Calculated properties

At the EAM (force field) level, Ta2Pd [I4/mcm] shows an elastic tensor component C44 of 67.90 GPa, a VRH Poisson's ratio of 0.377, a polycrystalline longitudinal sound velocity of 4.593 km/s, an isotropic aggregate VS of 2.043 km/s and an elastic Debye temperature θD of 262.1 K.

According to GAM, PbSnSeTe [P2/m] has a formation energy of -0.30 eV/atom.

At the r²SCAN level, Rb2TaSBr5 [I4mm] (remark: without LO-TO splitting) shows a top zone-centre optical mode of 476 cm⁻¹.

At the HSE level, Rh2GaSi2 [C2/m] shows a theoretical band gap of 0.00 eV.

At the GGA-PBEsol level, A15 Nb3Sn [Pm-3n] (+2% uniaxial strain along [111]) (remark: without LO-TO splitting) shows a top zone-centre optical mode of 214 cm⁻¹.

At the OFR2 level, NbTi2Ru3 [P4/mmm] shows a formation energy of -0.60 eV/atom.

According to rVV10, zirconium diselenide [R-3m] (remark: without LO-TO splitting) has a top zone-centre optical mode of 232 cm⁻¹.

According to DFT-LDA, Cu2Sb-type manganese aluminum germanide ((110) biaxial strain, ε = -1%) has a volume of 13.7 Å3/atom. Experiment gives unstrained MnAlGe (P4/nmm) a volume of 15.15 Å³/atom (diffraction).

At the HISS level, ZrNb3Ti4Ge4 [Amm2] shows a volume of 16.5 Å3/atom.

At the GGA-PBEsol level, LaRuC2 [Amm2] shows a K0 of 161 GPa.

At the DFT-LDA level, LiHBrI [Pm] shows an average high-frequency dielectric constant of 3.268 and a long-wavelength index of refraction (isotropic average) of 1.808.

At the GGA-PBEsol level, Ga5AlN6 [Cmmm] shows an elastic Debye temperature θD of 763.9 K.

At the HSE12 level, Ru4NiPd3Si4 [I-42m] shows an electronic density of states near the Fermi level (within about 0.4 eV) of 0.206 states/eV per atom, a spin polarization near the Fermi level of -51.14 % and a maximum atom-resolved spin moment of 1.468 μ_B.

According to HSE, SrBiAsO6 [P312] ((0001) biaxial strain, ε = -1.2%) (remark: without LO-TO splitting) has a top zone-centre optical mode of 692 cm⁻¹.

According to GGA-PBEsol, Mg2SiGeSb4 [I-4] has a theoretical band gap of 0.49 eV.

At the HSE level, MoWSe6 [P4/n] shows a density of 5.026 g/cc, a mean nearest-neighbour (NN) spacing of 2.336 angstrom, an a-axis length of 6.136 angstrom, a cell length c of 13.23 angstrom and an average distance from the Se site to its first coordination shell of 2.410 angstrom.

According to r²SCAN+D3(BJ), TaB2F8 [C2/m] has a lowest ω_opt(Γ) (< 0 if imaginary) of 63.61 cm⁻¹.

At the GGA-PBEsol level, CsRb2KS2 [P-4m2] (uniaxial strain ∥ [100]: +3.6%) shows a volume of 38.3 Å3/atom.

At the r²SCAN level, face-centered cubic elemental silver ([110] axis strained by +2%, remaining dimensions unchanged) shows a mean nearest-neighbour (NN) spacing of 2.902 angstrom, a smallest first-neighbour distance of silver of 2.902 angstrom and a maximum distance from Ag to its first-shell neighbors of 2.960 angstrom.

According to LMBJ, rubidium tetrachloromanganate(II) [I4/mmm] has a net magnetic moment μ of 0.00 Bohr magnetons per atom.

At the r²SCAN level, BaSrZrNbO6 [F-43m] shows an a-axis length of 8.245 angstrom, a density of 5.985 g/cc and a mean nearest-neighbour (NN) spacing of 2.209 angstrom.

At the GGA-PBEsol level, silver tetracyanoborate [P-43m] (uniaxial strain ∥ [111]: +1.5%) (remark: without LO-TO splitting) shows a top zone-centre optical mode of 2269 cm⁻¹.

At the r²SCAN level, Ge3Sn5 [R3m] (remark: without LO-TO splitting) shows a top zone-centre optical mode of 229 cm⁻¹.

At the HSE level, bismuth-I (remark: without LO-TO splitting) shows a top zone-centre optical mode of 117 cm⁻¹. Experiment gives it a highest zone-centre phonon of 98 cm⁻¹ (rhombohedral (A7), Raman).

At the TM level, MgYPdAg [F-43m] (remark: doubtful: it includes the strain energy of another functional's geometry) shows a formation energy of -0.45 eV/atom.

At the TM level, ScSI [R-3m] shows a directionally averaged hole effective mass (harmonic mean) of 0.760 m0.

According to GGA-PBEsol, tantalum arsenide [I41md] (uniaxial strain ∥ [001]: +1%) (remark: without LO-TO splitting) has a top zone-centre optical mode of 257 cm⁻¹. Experimentally, unstrained TaAs (non-centrosymmetric body-centred tetragonal, I41md) has a highest zone-centre phonon of 260.9 cm⁻¹ (single crystal, 300 K, polarized Raman scattering).

According to HLE17, Mg2AgGaSe4 [I-42m] (+2.25% shear strain between [100] and [001]) has a theoretical band gap of 2.29 eV.

At the GGA-PBEsol level, MgWRu2 [P4/mmm] shows a volume of 14.7 Å3/atom.

At the AM05 level, Cs6AgAu3I2 [I4mm] shows a directionally averaged hole effective mass (harmonic mean) of 0.382 m0 and an alloy formation enthalpy from the P4/mmm parent compounds Cs3Au2I and Cs3Ag2I of 1.826 meV atom⁻¹.

At the r²SCAN level, Ti3Pd5 [P4/mmm] ((110)-plane biaxial strain: +1.6%, cell clamped out of plane) shows a mean nearest-neighbour (NN) spacing of 2.669 angstrom, a smallest first-neighbour distance of titanium of 2.613 angstrom and a maximum distance from Ti to its first-shell neighbors of 3.302 angstrom.

At the r²SCAN level, Hf2In2N [R-3m] shows a density of 10.70 g/cc, a mean nearest-neighbour (NN) spacing of 2.486 angstrom, an a-axis length of 3.249 angstrom, a cell length c of 30.59 angstrom and a mean distance d_avg of the 3 nearest atoms from the Hf site of 2.251 angstrom.